{"formula": "AlTaWTi", "sg": "No. 216", "xc": "AM05", "remark": "without LO-TO splitting", "highest Γ-point phonon frequency [1/cm]": 326}
{"formula": "V3Sb", "sg": "Pm-3n", "case": "on the lattice of Nb3Sb", "xc": "PET-OMAD-S (machine-learned potential)", "remark": "without LO-TO splitting", "highest Γ-point phonon frequency [1/cm]": 173}
{"formula": "Mo2TaN3", "sg": "No. 189", "xc": "DFT-r2SCAN", "remark": "without LO-TO splitting", "highest Γ-point phonon frequency [1/cm]": 602}
{"formula": "fluorite-type Ga2Au", "xc": "MACE-MPA-0 (machine-learned potential)", "remark": "without LO-TO splitting", "highest Γ-point phonon frequency [1/cm]": 132}
{"formula": "D022 Al3Ti", "case": "at 6 GPa", "xc": "rVV10", "remark": "without LO-TO splitting", "highest Γ-point phonon frequency [1/cm]": 377}
{"formula": "B2 YMg", "sg": "No. 221", "xc": "MEAM (force field)", "remark": "without LO-TO splitting", "highest Γ-point phonon frequency [1/cm]": 159}
{"formula": "zircon-type LuPO4", "sg": "I41/amd", "xc": "PET-OMAD-S (machine-learned potential)", "remark": "without LO-TO splitting", "highest Γ-point phonon frequency [1/cm]": 1015, "experimental value": "highest zone-centre phonon 1069 cm⁻¹ (single crystal, polarized micro-Raman at room temperature)"}
{"formula": "B1 TiC", "case": "+2.25% shear deformation between [110] and [001]", "xc": "GFN1-xTB (tight binding)", "remark": "without LO-TO splitting", "highest Γ-point phonon frequency [1/cm]": 382}